First-principles data

TaCoNiAl [F4̄3m, #216], (110) face, 4.2 Å film by LDA → WF 4.78 eV
Ba₅Zn₄Ga [P4/mmm, #123], (110) face, 11.3 Å film by HSE06 (remark: doubtful: it includes the strain energy of another functional's geometry) → specific surface energy 0.42 J/m^2
CaScAu₄Al₂ [R3̄m, #166], Sn dopant on an Al site, 1 in 8 by vdW-DF-cx → near-Fermi-level density of states (DOS, window half-width ≈ 0.4 eV) 0.399 states/eV per atom
SrCd₂Ge₂ [I4/mmm, #139] by r2SCAN → cell parameter a 4.542 Å, lattice parameter c 11.60 Å, crystal density 6.354 g/cc, mean nearest-neighbor separation 2.821 Å, shortest interatomic contact 2.530 Å [observed: a = 4.56, c = 11.63 Å (diffraction), density 6.28 g/cm³ (ThCr2Si2 type, X-ray density, X-ray diffraction)]
TaSnSe₄ [C2/m, #12], sheet, 3 layers by r2SCAN+D3(BJ) → mean nearest-neighbor separation 2.605 Å, thickness between the outermost atoms 15.24 Å, mean layer spacing 6.064 Å
Sr₂CaGa₂Ge₂ [Immm, #71] by r2SCAN → near-Fermi-level density of states (DOS, window half-width ≈ 0.4 eV) 0.273 states/eV per atom
W₂AgCuAl₈ [P312, #149], neutral missing Al atom (next to 1 Ag, 8 Al, 1 Cu and 2 W), 36-atom cell, from the pure elements by PBEsol → formation energy E_f 1.89 eV
Mg₅ZnGeO₈ [Immm, #71] by SCAN+rVV10 → formation energy per atom -2.70 eV/atom
CdSiSb2 [I-42d], (110) surface, 9.0 Å film by PBEsol → specific surface energy 0.51 J/m^2
ordered Mg₀.₂Cd₀.₈S₀.₆Te₀.₂Se₀.₂ [Pm, #6] by HSE06 → crystal density 4.679 g/cc, mean nearest-neighbor separation 2.576 Å, cell parameter a 7.390 Å, unit-cell parameter b 4.272 Å, lattice parameter c 17.63 Å, β (conventional cell) 97.95 °
CuAg₂InTiSe₄ [P4̄2m, #111] by M06-SX → theoretical band-gap energy 2.22 eV
wurtz-stannite Li₂CdGeO₄, Bi dopant on a Ge site, 1 in 4 by revPBE0 (remark: doubtful) → theoretical maximum bandgap in the neighbourhood of the Fermi energy 1.887 eV